DFT results

compound; space group; expt.; theory; volume per atom [Å^3/atom]
LiLaRhSi2 (lithium lanthanum rhodium silicide); F222, No. 22; -; MACE-MPA-0 (machine-learned potential); 18.0
CaZnAs (calcium zinc arsenide); C2/m, No. 12; -; r²SCAN+rVV10; 22.4
Sc3AlN4 (scandium aluminum nitride); Pmmn, No. 59; -; PET-OMAD-S (machine-learned potential); 10.5
TiW3N4 (titanium tungsten nitride); Imm2, No. 44; -; SevenNet-0 (machine-learned potential); 10.3
Ta-In compound Ta3In; Pm-3n, No. 223; -; vdW-DF3-opt2; 18.4
HfSi; Fm-3m; HfSi (Pnma): volume 16.97 Å³/atom (diffraction); DFT-PBEsol; 18.7
CsKScInO4; P-1, No. 2; -; DFT-PBEsol; 15.3
Ti-Ta compound TiTa; Cmmm, No. 65; -; PET-OMat-S (machine-learned potential); 17.7
RuNiAl2; P4/mmm; -; DFT-PBEsol; 12.5
SrYCuSe3 (strontium yttrium copper selenide); P21/m, No. 11; -; PET-OMat-S (machine-learned potential); 25.7
Y-Au-Zn compound Y3AuZn2; P4/mmm, No. 123; -; OFR2; 22.1
HgS (mercury(II) sulfide); Cmc21, No. 36; HgS (F-43m): volume 25.05 Å³/atom (diffraction); DFT (LDA); 24.8
BaPt2As2 (barium platinum arsenide); I4/mmm, No. 139; -; MACE-MPA-0 (machine-learned potential); 21.5
Ag2Zn2AlGaTe6; P1; -; DFT (r2SCAN); 30.0
Sr6SiGeN6; R3; -; DFT-PBEsol; 18.3
bcc molybdenum; -; volume 15.57 Å³/atom (diffraction); DFT (LDA); 15.0
BaCuAgO2; C2/c; -; MACE-MPA-0 (machine-learned potential); 18.3
Ca3CuN2O; P4/mmm, No. 123; -; MACE-MPA-0 (machine-learned potential); 15.2
Cs2TlMnCl6; Fm-3m; -; DFT-PBEsol; 29.5
InAl2B2As5; R3m, No. 160; -; DFT-PBEsol; 20.0
Rb2BaSn2Se4; C2/m; -; DFT-PBEsol; 33.4
LiSrSb; P4/nmm; LiSrSb (Pnma): volume 27.29 Å³/atom (diffraction); HSE12; 27.7
Zr-Pt-Pd compound ZrPtPd4; F-43m, No. 216; -; TM; 16.0
Fe-Pt-Ni compound FePtNi2; I-4m2, No. 119; -; DFT (r2SCAN); 12.2
NbMoSi (niobium molybdenum silicide); P-62m, No. 189; -; DFT-PBEsol; 15.1
chalcopyrite CdGeP2; I-42d; volume 22.15 Å³/atom (diffraction); SevenNet-0 (machine-learned potential); 23.2
Ni8Zn3Hg3Ge2 (nickel zinc mercury germanide); Amm2, No. 38; -; DFT (r2SCAN); 13.3
KNaLi4Ag2I8; Cm, No. 8; -; hybrid DFT (HSE06); 37.9
Li2CdGeSe3Te; Cm, No. 8; -; DFT-PBEsol; 25.3
Mo-Ru compound Mo2Ru5; R-3m, No. 166; -; PET-OMat-S (machine-learned potential); 14.4
Hf-Ru-Co-Al compound HfRuCoAl; F-43m, No. 216; -; DFT (r2SCAN); 14.3
WTiO4 (tungsten titanium oxide); P21212, No. 18; -; DFT-PBEsol; 10.7